At the r²SCAN+U level, MnNiTl2O6 (space group R3, #146) shows a minimum splitting between the top two valence bands near the VBM of 0.00 eV, an effective hole mass m_h* along the direction of smallest mass of 1.54 mₑ, a largest principal effective mass of holes of 1.62 mₑ, a splitting between the top two valence bands at the VBM of 0.32 eV, an absolute CBM offset between spin channels of 0.07 eV and a magnitude of the exchange splitting of the valence band edge of 0.42 eV.

At the r²SCAN+D4 level, ScTeBr (space group P21/m, #11) shows a minimum splitting between the top two valence bands near the VBM of 0.29 eV, an effective hole mass m_h* along the direction of smallest mass of 0.24 mₑ, a largest principal effective mass of holes of 11.83 mₑ, a splitting between the top two valence bands at the VBM of 0.39 eV, a hole mass anisotropy ratio m*_max/m*_min in the layer plane of 3.9 and a smallest effective mass of holes parallel to the layers of 0.24 mₑ.

At the r²SCAN+D4 level, NbSBr (space group R3m, #160) shows a minimum splitting between the top two valence bands near the VBM of 2.73 eV, an effective hole mass m_h* along the direction of smallest mass of 0.79 mₑ, a largest principal effective mass of holes of 1.30 mₑ, a splitting between the top two valence bands at the VBM of 2.81 eV, an absolute CBM offset between spin channels of 0.00 eV and a magnitude of the exchange splitting of the valence band edge of 0.00 eV.

According to r²SCAN+D4, Sb3AsO2S4 (space group P1) has a minimum splitting between the top two valence bands near the VBM of 0.17 eV, an effective hole mass m_h* along the direction of smallest mass of 0.25 mₑ, a largest principal effective mass of holes of 23.18 mₑ, a splitting between the top two valence bands at the VBM of 0.24 eV, a mean in-plane effective mass of holes m_h* of 0.35 mₑ and an absolute CBM offset between spin channels of 0.00 eV.

According to r²SCAN+D4, β-hafnium nitride iodide has a minimum splitting between the top two valence bands near the VBM of 0.00 eV, an effective hole mass m_h* along the direction of smallest mass of 0.51 mₑ, a largest principal effective mass of holes of 4.16 mₑ, a splitting between the top two valence bands at the VBM of 0.00 eV and an average in-plane electron effective mass of 0.64 mₑ.

At the r²SCAN+U level, In2MnNiO6 (space group R3, #146) shows a minimum splitting between the top two valence bands near the VBM of 0.00 eV, an effective hole mass m_h* along the direction of smallest mass of 2.31 mₑ, a largest principal effective mass of holes of 2.58 mₑ and a splitting between the top two valence bands at the VBM of 0.29 eV.

At the r²SCAN+D4 level, VTe4I (space group P-1, #2) shows a minimum splitting between the top two valence bands near the VBM of 0.21 eV, an effective hole mass m_h* along the direction of smallest mass of 0.44 mₑ, a largest principal effective mass of holes of 1.84 mₑ, a splitting between the top two valence bands at the VBM of 0.31 eV, a ratio of maximum to minimum in-plane electron effective mass of 7.5 and a conduction-band effective mass in the lightest intralayer direction of 0.47 mₑ.

At the r²SCAN+D4 level, Hg2BO3 (space group P-1, #2) shows a minimum splitting between the top two valence bands near the VBM of 0.50 eV, an effective hole mass m_h* along the direction of smallest mass of 0.81 mₑ, a largest principal effective mass of holes of 6.52 mₑ, a splitting between the top two valence bands at the VBM of 0.77 eV, a hole mass anisotropy ratio m*_max/m*_min in the layer plane of 6.1 and a smallest effective mass of holes parallel to the layers of 0.88 mₑ.

According to r²SCAN+D4, BiI2Cl (space group Immm) has a minimum splitting between the top two valence bands near the VBM of 0.20 eV, an effective hole mass m_h* along the direction of smallest mass of 1.27 mₑ, a largest principal effective mass of holes of 1.58 mₑ, a splitting between the top two valence bands at the VBM of 0.73 eV and an average in-plane electron effective mass of 0.17 mₑ.

According to r²SCAN+D4, NeAs2 (space group P63/mmc) has a minimum splitting between the top two valence bands near the VBM of 0.00 eV, an effective hole mass m_h* along the direction of smallest mass of 0.27 mₑ, a splitting between the top two valence bands at the VBM of 0.00 eV and an average in-plane electron effective mass of 0.23 mₑ.

At the r²SCAN+D4 level, AlGeTe3 (space group P-31m, #162) shows a minimum splitting between the top two valence bands near the VBM of 0.00 eV, an effective hole mass m_h* along the direction of smallest mass of 0.40 mₑ, a largest principal effective mass of holes of 1.80 mₑ, a splitting between the top two valence bands at the VBM of 0.34 eV and a mean in-plane effective mass of holes m_h* of 0.40 mₑ.

At the r²SCAN+D4 level, AgHgSBr (space group Pmma) shows a minimum splitting between the top two valence bands near the VBM of 0.00 eV, an effective hole mass m_h* along the direction of smallest mass of 1.00 mₑ, a largest principal effective mass of holes of 2.56 mₑ and a splitting between the top two valence bands at the VBM of 0.28 eV.

At the r²SCAN+D4 level, ordered GaI0.5Br0.5 (space group Amm2, #38) shows a minimum splitting between the top two valence bands near the VBM of 0.82 eV, an effective hole mass m_h* along the direction of smallest mass of 0.18 mₑ, a largest principal effective mass of holes of 3.04 mₑ, a splitting between the top two valence bands at the VBM of 1.04 eV, a mean in-plane effective mass of holes m_h* of 0.29 mₑ and an absolute CBM offset between spin channels of 0.00 eV.

At the r²SCAN+D4 level, Hg2SeBr2 (space group I-4m2, #119) shows a minimum splitting between the top two valence bands near the VBM of 0.00 eV, an effective hole mass m_h* along the direction of smallest mass of 0.77 mₑ, a largest principal effective mass of holes of 1.63 mₑ, a splitting between the top two valence bands at the VBM of 0.00 eV and a mean in-plane effective mass of holes m_h* of 0.77 mₑ.

At the r²SCAN+D4 level, HgCuSeBr (space group Pmma, #51) shows a minimum splitting between the top two valence bands near the VBM of 0.00 eV, an effective hole mass m_h* along the direction of smallest mass of 0.93 mₑ, a largest principal effective mass of holes of 28.25 mₑ, a splitting between the top two valence bands at the VBM of 0.15 eV and a larger of the average electron and hole effective masses of 2.14 mₑ.

According to r²SCAN+D4, AuLiS (space group Fddd, #70) has a minimum splitting between the top two valence bands near the VBM of 0.09 eV, an effective hole mass m_h* along the direction of smallest mass of 0.31 mₑ, a largest principal effective mass of holes of 4.64 mₑ, a splitting between the top two valence bands at the VBM of 0.15 eV and a limited electron DOS mass of 0.23 mₑ.

At the r²SCAN+D4 level, 2H-MoS2 (space group P63/mmc) shows a minimum splitting between the top two valence bands near the VBM of 0.52 eV, an effective hole mass m_h* along the direction of smallest mass of 0.72 mₑ, a largest principal effective mass of holes of 0.87 mₑ, a splitting between the top two valence bands at the VBM of 1.09 eV and an average in-plane electron effective mass of 0.58 mₑ. In experiments on it, the hole mass is 0.8 m_e (2H, in the basal plane, 20 K, ARPES).

According to r²SCAN+D4, LiI3 (space group P42/m) has a minimum splitting between the top two valence bands near the VBM of 0.37 eV, an effective hole mass m_h* along the direction of smallest mass of 0.93 mₑ, a largest principal effective mass of holes of 2.20 mₑ, a splitting between the top two valence bands at the VBM of 0.76 eV and a limited electron DOS mass of 2.68 mₑ.

According to r²SCAN+D4, PtI2 (space group Pnma) has a minimum splitting between the top two valence bands near the VBM of 0.00 eV, an effective hole mass m_h* along the direction of smallest mass of 0.75 mₑ, a largest principal effective mass of holes of 2.26 mₑ, a splitting between the top two valence bands at the VBM of 0.00 eV and a limited electron DOS mass of 3.03 mₑ.

According to r²SCAN+D4, Bi2IrRhZr2 (space group P-4m2, #115) has a minimum splitting between the top two valence bands near the VBM of 0.00 eV, an effective hole mass m_h* along the direction of smallest mass of 0.56 mₑ, a largest principal effective mass of holes of 0.56 mₑ and a splitting between the top two valence bands at the VBM of 0.00 eV.

According to r²SCAN+D4, CdBiO2Br (space group Cmcm, #63) has a minimum splitting between the top two valence bands near the VBM of 0.11 eV, an effective hole mass m_h* along the direction of smallest mass of 0.67 mₑ and a splitting between the top two valence bands at the VBM of 0.28 eV.

At the r²SCAN+D4 level, ordered W0.5Mo0.5S2 (space group P-6m2, #187) shows a minimum splitting between the top two valence bands near the VBM of 0.58 eV, an effective hole mass m_h* along the direction of smallest mass of 0.68 mₑ, a largest principal effective mass of holes of 0.88 mₑ, a splitting between the top two valence bands at the VBM of 1.12 eV and a mean in-plane effective mass of holes m_h* of 0.68 mₑ.

According to r²SCAN+U+rVV10, chromium borate (CrBO3) (space group R-3c, #167) has a minimum splitting between the top two valence bands near the VBM of 0.20 eV, an effective hole mass m_h* along the direction of smallest mass of 1.84 mₑ, a largest principal effective mass of holes of 4.41 mₑ and a splitting between the top two valence bands at the VBM of 0.39 eV.